DFT results

r²SCAN predicts that hexagonal antiperovskite Ba3SbN [P63/mmc] has a bulk modulus K of 29 GPa.

r2SCAN+rVV10 predicts that the Cs3SbSe3(1 1 1) surface [P213] has a γ_surf of 0.27 J/m^2.

r²SCAN gives the Y12BiTa3O28(1 0 -1) surface [P2] a γ_surf of 0.97 J/m^2.

r²SCAN gives the He interstitial in HfMoO5 [C2/c] a change in the cell's net magnetic moment due to a single helium interstitial of 0.00 μ_B.

HSE predicts that ordered Sc0.8In0.2N [I4/m] has a calculated smallest valence-to-conduction band separation at the same k-point of 2.53 eV and a calculated E_gap with SO coupling of 1.99 eV.

r2SCAN+U gives Tm2V2O7 pyrochlore an E_f of -3.26 eV/atom.

r2SCAN+rVV10 predicts that 2H-AuAlO2 has a density ρ of 9.63 g/cm^3, an energy relative to the most stable decomposition products of 19 meV/atom and an E_coh per atom of 5.44 eV/atom.

r²SCAN predicts that Mn2FeAl [Pmma] has an E_f of -0.14 eV/atom.

RPBE predicts that the MoGeSi(0 0 1) surface [P4/nmm] (remark: on (001), next to Ge) has a DFT-RPBE H2 dissociation barrier starting from the gas-phase molecule of 0.91 eV, a RPBE transition-state energy for H2 dissociation of 0.91 eV and a RPBE energy of H2 fragments coadsorbed on neighboring sites of 0.11 eV.

r²SCAN gives Ba3V6O17(O2) [P1] a bulk modulus K of 40 GPa.

r²SCAN gives LiPa3O8 [P-6] a mean atomic volume of 14.8 A^3/atom.

r²SCAN gives SrCa3Y2Hf8Cu3Te6 [I4/mmm] a surface energy γ of the lowest-energy face in its most stable termination of 0.29 J/m^2 and a WF of the most easily formed facet in its most stable termination of 2.59 eV.

r²SCAN predicts that the Lu2NiSi6(0 0 1) surface [C2/m] (nonmagnetic calculation) has an electron work function of 4.95 eV.

r2SCAN+rVV10 gives Sr2Pt [Fm-3m] a magnetic moment of 0.00 μ_B/atom.

r²SCAN predicts that InTiS2 [R-3m] has an E_f of -1.19 eV/atom.

the study of a defect (r2SCAN, against HSE06's band edges) predicts that Ge replacing As in AgAsO2F2 [Cmmm] has a mid-gap defect formation energy in the most favourable chemical-potential limit of 0.64 eV.

HSE predicts that trigonal Te has a calculated smallest valence-to-conduction band separation at the same k-point of 0.63 eV and a calculated E_gap with SO coupling of 0.38 eV. Experimentally, it has a band gap of 0.33 eV and a band gap of 0.32 eV (trigonal, quoted from earlier literature).

r²SCAN predicts that Zn2Hf4N3 [P-3m1] has a mean atomic volume of 13.7 A^3/atom.

r2SCAN+rVV10 gives In4Al4SbAs7 [P2] a density ρ of 4.85 g/cm^3, an energy relative to the most stable decomposition products of 24 meV/atom and an E_coh per atom of 3.55 eV/atom.

HSE06 with spin-orbit coupling predicts that CuHgAlSe3 [C2221] has a calculated energy gap of 1.17 eV.

r²SCAN predicts that the Ag2O(1 1 1) surface [Fd-3m] has a γ_surf of 0.40 J/m^2.

r²SCAN gives the LaIr2InN(0 4 1) surface [Cmcm] a γ_surf of 1.09 J/m^2.

r2SCAN+rVV10 predicts that K7Tl3Hg9MoS20 [C2] has a shear modulus of 11 GPa and an elastic modulus (E) of 28 GPa.

r²SCAN predicts that TaW4Pt7 [C2] has a mean atomic volume of 15.4 A^3/atom.

r²SCAN predicts that Pd2FeGa [I4/mmm] has an E_f of -0.37 eV/atom.

r²SCAN predicts that PbLa2TeO8 [P-1] (element: O) has an E_f(V_O) at the surface of 0.89 eV.

r²SCAN gives the InGa2AlO6(2 2 -1) surface [C2/c] a γ_surf of 1.20 J/m^2.

HSE gives Cs2Mo3Re3Sb3Se3 [P-6] a calculated energy gap of 0.82 eV.

r2SCAN+U predicts that the Li2NiCoO4(1 -1 1) surface [P-1] (on: cation) has a CO adsorption energy at a metal or metalloid cation site of -0.69 eV.

r²SCAN predicts that RbZr6O12 [R-3] has a bulk modulus K of 117 GPa.

r2SCAN+rVV10 predicts that LiBiS2 [I41/amd] has a bulk modulus K of 56 GPa.

r²SCAN predicts that MgTi4C3N2 [P3m1] has a mean atomic volume of 10.4 A^3/atom.